First-principles data

Formula & Symmetry & System & Method & Remark & Calculated band gap [eV] & expt. \\
\hline
NbZr$_{2}$O$_{6}$ & P-3m1 & under biaxial strain of +3.6% in the (0001) plane & LAK & - & 0.00 & - \\
cubic boron monophosphide & - & - & PBE+D4 & - & 1.24 & band gap 2.0 eV (300 K) \\
YScInN$_{3}$ & Imm2 & - & r2SCAN0 & - & 3.29 & - \\
LiPdGaF$_{6}$ & P-31c & under biaxial strain of +1% in the (0001) plane & DFT (PBEsol) & - & 0.00 & - \\
Pb2TiNbO6 & P4/mmm & at 5 GPa & DFT (PBEsol) & - & 0.00 & - \\
NbTaSi$_{4}$ & Pmma & - & DFT (r2SCAN) & - & 0.00 & - \\
InGaAlAs$_{3}$ & P3m1 & - & DFT (PBEsol) & doubtful: the gap is so narrow that the bands may be crossed or inverted & 0.02 & - \\
GaBN$_{2}$ & R3m & - & GW (G0W0@PBE) & - & 4.10 & - \\
InGa$_{2}$Al$_{3}$N$_{6}$ & Cm & under an applied pressure of 8 GPa & DFT (PBE) & - & 2.16 & - \\
titanium(II) chloride & - & 2D sheet, at the lattice parameters of TiS$_{2}$ & DFT (PBE) & - & 0.00 & - \\
KNaAl$_{2}$Te$_{4}$ & I422 & uniaxially strained by +1.5% along [001] & PBE0@PBE & - & 2.84 & - \\
Al$_{2}$NP & P3m1 & under an applied pressure of 5 GPa & PBE0 & - & 1.23 & - \\